First-principles data

chalcopyrite LiInS2 (I-42d, #122) by HSE06 => theoretical minimum vertical band gap 3.312 eV; vs measured: LiInS2 (Pna21): band gap = 3.54 eV (single crystal)
Fe2 Mn1 Pt1 (Fm-3m, #225) by PBEsol+SOC => density of electronic states g(E) within roughly 0.2 eV on either side of the Fermi level 0.911 states/eV per atom, largest on-site spin moment 3.048 μ_B, magnitude of the largest atomic orbital magnetic moment 0.117 μ_B
ordered Ti3Te0.5S0.5 (Pm, #6) by PBEsol => density of electronic states g(E) within roughly 0.4 eV on either side of the Fermi level 0.887 states/eV per atom, Γ-point frequency of the computational cell's topmost phonon branch 379.4 cm-1, energy per atom referenced to the Amm2-ordered phase with 0% unlike pairs -1.742 meV atom⁻¹
Ge2 O6 Sr1 Zn1 (R-3, #148) by WC => formation energy -2.01 eV atom⁻¹
Au2 F12 Mg1 (P-4m2, #115) by rev-vdW-DF2 => formation energy -1.33 eV atom⁻¹
Ag1 In1 Mg5 (P4/mmm, #123) by GAM => density of electronic states g(E) within roughly 0.2 eV on either side of the Fermi level 0.341 states/eV per atom
Cd1 Cu2 Sn1 Te4 (Aem2, #39) by PBEsol => mean atomic volume 29.6 Å³/atom
Cd6 S2 Se3 Te1 (Cm, #8), +1.6% biaxial strain in the (001) plane by PBE0-1/3 => theoretical VBM–CBM gap 2.47 eV
Co3 Fe5 Mn2 (P2/m, #10) by MEAM (force field) (remark: without LO-TO splitting) => ω_max(Γ) 374 cm-1
Ag2 Cu3 Sn1 (Amm2, #38), +1.2% uniaxial strain along [100] by PBEsol => mean atomic volume 14.9 Å³/atom
La2 Mo4 O15 (P21/c, #14) by r²SCAN => cell parameter a 9.075 Å, unit-cell edge length b 12.81 Å, unit cell dimension c 13.98 Å, density ρ 4.833 g/cm3, average nearest-neighbor distance ⟨dNN⟩ 1.819 Å, β angle of the conventional unit cell 130.3 °; vs measured: a = 9.036 Å (X-ray and neutron powder diffraction, on the paper's own axes)
Au2 Mo3 (I4/mmm, #139), on the lattice of Nb3Au2 by r2SCAN+SOC => theoretical VBM–CBM gap 0.00 eV